First-principles data

GGA-PBE gives tin on the gallium site (Sn<sub>Ga</sub>) in rhombohedral CuGaTi<sub>2</sub>O<sub>6</sub> (R3) (1 in 4) a unit cell dimension a of 5.143 Å, a cell length c of 14.12 Å, an average distance from the dopant site to its 6 nearest neighbors of 2.154 Å and a volume change per atom of 2.941 %.
r²SCAN gives orthorhombic Tl<sub>6</sub>SiGeF<sub>14</sub> (Cmmm) an average distance between Si and its 6 nearest neighbours of 1.700 Å.
optB86b-vdW predicts that a neutral gallium antisite on the arsenic site (Ga<sub>As</sub>) (next to 4 Ga) in orthorhombic InGaAsP (Pmm2) (24-atom cell) (remark: doubtful) has a net spin magnetisation per cell of 0.343 μB and a largest single-site spin moment (m<sub>max</sub>) of 0.056 μB.
HSE06@PBE gives the neutral gallium vacancy (V<sub>Ga</sub>) in orthorhombic GaSBr (Pmmn) (24-atom cell) a calculated maximum bandgap in the neighbourhood of the Fermi energy of 1.050 eV, a calculated energy separation between the highest filled and lowest empty states of 0.756 eV, a net spin magnetisation per cell of 0.994 μB and a largest single-site spin moment (m<sub>max</sub>) of 0.178 μB.
GGA-PBE predicts that a (001) slab of fcc metallic silver (6.2 Å film) has a mean nearest-neighbour distance of 2.903 Å, a separation of the film's two opposite outermost atomic planes of 4.062 Å and a minimum interatomic distance of 2.903 Å.
HSE06@PBE gives a (11-20) slab of trigonal InGaN<sub>2</sub> (P3m1) (8.4 Å film) a calculated band gap of 1.70 eV. Experiment gives In0.5Ga0.5N (alloy, wurtzite, P63mc) a band gap of 1.75 eV (film, 295 K, optical absorption).
GGA-PBEsol predicts that a (110) slab of sinoite (disilicon dinitride oxide) (4.7 Å film) has a surface energy σ of 1.88 J m⁻².
GGA-PBEsol gives hexagonal HfTaN<sub>2</sub> (P-6m2) an E<sub>f</sub> of -1.60 eV per atom.
PET-OMAD-S (machine-learned potential) gives hexagonal YGa<sub>2</sub> (P6/mmm) an E<sub>f</sub> of -0.71 eV per atom. In experiments on it, the formation enthalpy is -204.3 kJ/mol (powder, high-temperature direct synthesis calorimetry).
SevenNet-0 (machine-learned potential) gives the (001) surface of baddeleyite-type TiO2 (P21/c) (10.0 Å film) a surface energy σ of 0.61 J m⁻². Experiment gives TiO2 (rutile, P42/mnm) a mean surface energy of 2.2 J/m² (calorimetry).
DFT-LDA gives a (100) slab of tetragonal Co<sub>2</sub>NiSi<sub>6</sub> (I4/mmm) (7.6 Å film) a work function Φ of 5.17 eV.
optB88-vdW gives a (10-10) slab of rhombohedral CoNi (R-3m) (4.2 Å film) a work function Φ of 4.53 eV.